Calculated properties

Calculations on tetragonal ZrWTe8 (P422) with GGA-PBEsol yield a formation energy from the elements of -0.30 eV/atom.
Calculations on a Ge-on-N substitution (next to 4 Y) in orthorhombic Y2CN3Br (Cmmm) (1/12 substitution) with GGA-PBEsol (remark: doubtful: it includes the strain energy of another functional's geometry) yield a substitution energy of 6.55 eV.
With GGA-PBEsol, we obtain for the neutral vacancy in bcc chromium (cell size N_atoms = 32) a near-Fermi-level density of states (DOS, window half-width ≈ 0.4 eV) of 0.767 states/eV per atom.
Calculations on 1T-TiSe2 (P-3m1) with optB86b-vdW yield a near-Fermi-level density of states (DOS, window half-width ≈ 0.2 eV) of 0.318 states/eV per atom and a Fermi velocity averaged over the Fermi surface of 4.181 10⁵ m/s.
With r²SCAN, we obtain for a neutral Ge monovacancy in tetragonal TiGeO4 (I41/a) (cell size N_atoms = 24) a total spin moment ms of the cell of 4 Bohr magnetons and a largest on-site spin moment of 0.676 Bohr magnetons.
With GGA-PBEsol, we obtain for WPSb (Cmc21) a unit-cell edge length a of 3.266 Å, a cell length b of 12.07 Å, a length of lattice vector c of 5.474 Å, a ρ of 10.36 g/cc, a mean distance to the closest neighbouring atom of 2.476 Å and a minimum nearest-neighbour distance of 2.461 Å.
Calculations on B1 titanium carbide with r²SCAN yield a V/N of 10.1 Å³ per atom. When it is measured, the volume is 10.13 Å³/atom (diffraction).
With SevenNet-l3i5 (machine-learned potential), we obtain for tetragonal Co2HfSi2 (I4/mmm) a formation energy from the elements of -0.79 eV/atom.